CsSrInI₆ (space group P312) was studied in optB88-vdW (remark: doubtful: it relaxed to a cell whose proportions differ from the given one's by over 8%), where its single-crystal elastic constant C33 equals 9.00 GPa, its single-crystal elastic constant C44 equals 5.07 GPa, its ν (Hill average) equals 0.383, its vL (polycrystal) equals 1.879 km s⁻¹, its transverse wave speed cT in a polycrystalline solid equals 0.817 km s⁻¹ and its θD from the mean sound velocity equals 74.22 K.

cristobalite-type BAsO4 (space group I-4) (+2.4% biaxial strain in the (110) plane) was studied in r²SCAN, where its total energy per atom referenced to zero strain equals 4.870 meV per atom and its average in-plane normal stress (+ tensile, − compressive) equals 3.189 GPa.

Within GGA-PBEsol, Ca₂ScC₃ (space group Immm) is found to have a formation energy from the elements of 0.20 eV per atom.

Within DSH, Cs4Mg2Cd2AsP3 (space group Fmm2) is found to have a theoretical band gap of 1.83 eV.

Hf2NiGa3 (space group R-3m) was studied in r²SCAN, where its formation energy from the elements equals -0.52 eV per atom.

AuMgBi (space group P3m1) was studied in HSE06, where its bulk modulus equals 43 GPa.

In experiments on unstrained LaCuO2 (3-layer polytype, R-3m), the highest zone-centre phonon is 652 cm⁻¹ (powder, Raman). delafossite LaCuO₂ (ε_biax = -1.2% in the (0001) plane) was studied in PET-OMAD-S (machine-learned potential) (remark: without LO-TO splitting), where its highest optical phonon frequency at Γ equals 633 1/cm.

ordered Cd₀.₄Zn₀.₆S₀.₄Se₀.₆ (space group Imm2) (ε_[010] = -0.75%, uniaxial) was studied in r²SCAN, where its longest S bond length in the first coordination shell equals 2.536 Å and its average strain perpendicular to the loading direction equals 0.234 %.

Within PBEsol+DMFT, Ti₂CoIr₂CuGa₂ (space group P4̄m2) is found to have a largest long-lived d-shell local moment in the paramagnetic state of 0.816 Bohr magnetons, a maximum instantaneous local moment of a d shell of 1.557 Bohr magnetons and a quasi-particle mass in units of the bare band mass of 1.842.

BaMgAg2Zn (space group Imm2) was studied in GGA-PBEsol, where its formation energy from the elements equals -0.18 eV per atom.

AlS (space group R3̄m) was studied in PET-OMAD-S+D3(BJ) (machine-learned potential), where its softest optical mode frequency at q = 0 (negative if unstable) equals 52.97 1/cm, its mean κ_lat (T = 300 K) equals 16.65 W m⁻¹ K⁻¹, its in-plane (⊥ c) lattice thermal conductivity at room temperature equals 23.55 W m⁻¹ K⁻¹, its lattice thermal conductivity in the c direction at room temperature equals 2.851 W m⁻¹ K⁻¹ and its average lattice thermal conductivity of the isotopically pure crystal at room temperature equals 16.81 W m⁻¹ K⁻¹.

Within r²SCAN, Ti₂Ru₃Al (space group P4/mmm) (ε_biax = +2.4% in the (001) plane) is found to have a mean atomic volume of 14.5 A^3/atom.

LaPd₄In₂ (space group I4/mmm) was studied in GGA-PBEsol, where its formation energy from the elements equals -0.69 eV per atom.

In₅SnBi₃Te (space group P1) was studied in r²SCAN, where its frequency of the highest optical mode at Γ in the computed cell equals 179.6 1/cm.

Within GGA-PBEsol, RbMgH₂F (space group P4/mmm) (+2.25% uniaxial deformation along [110], cell otherwise fixed) (remark: without LO-TO splitting) is found to have a highest optical phonon frequency at Γ of 1054 1/cm.

La3In2 (space group Immm) was studied in GGA-PBEsol, where its mean atomic volume equals 30.5 A^3/atom.

Within HSE06, YZnP (space group P6̄m2) is found to have a mean atomic volume of 18.4 A^3/atom.

Within GFN1-xTB (tight binding), 4H-Ag (space group P63/mmc) (-2.4% uniaxial strain along [11-20]) (remark: without LO-TO splitting) is found to have a highest optical phonon frequency at Γ of 162 1/cm.

Sc2RuIn (space group P4/mmm) (at 1.5 GPa) was studied in GGA-PBEsol, where its density of states within about 0.2 eV of the Fermi energy equals 0.361 states/eV per atom and its avg. Fermi velocity vF equals 5.388 10⁵ m/s.

Within GGA-PBEsol, TiMo2Al2 (space group P4/mbm) (remark: without LO-TO splitting) is found to have a highest optical phonon frequency at Γ of 502 1/cm.

Within mBEEF, SrRhZn (space group P6̄m2) is found to have a density of states within about 0.2 eV of the Fermi energy of 0.327 states/eV per atom and an avg. Fermi velocity vF of 7.359 10⁵ m/s.

Within r²SCAN, HfFeGa₅ (space group P4/mmm) (ε_[100] = -2.4%, uniaxial) is found to have a softest optical mode frequency at q = 0 (negative if unstable) of 98.41 1/cm.

Within evGW0@PBEsol, ordered Sr₀.₇₅Ca₀.₂₅Br₂ (space group I4/mmm) (ε_[001] = +3%, uniaxial) is found to have a theoretical smallest direct gap of 5.971 eV.

WIn₂AsO₈ (space group Cmmm) (with the lattice vectors of WIn₂SbO₈) was studied in vdW-DF-C09, where its density of states within about 0.4 eV of the Fermi energy equals 0.115 states/eV per atom.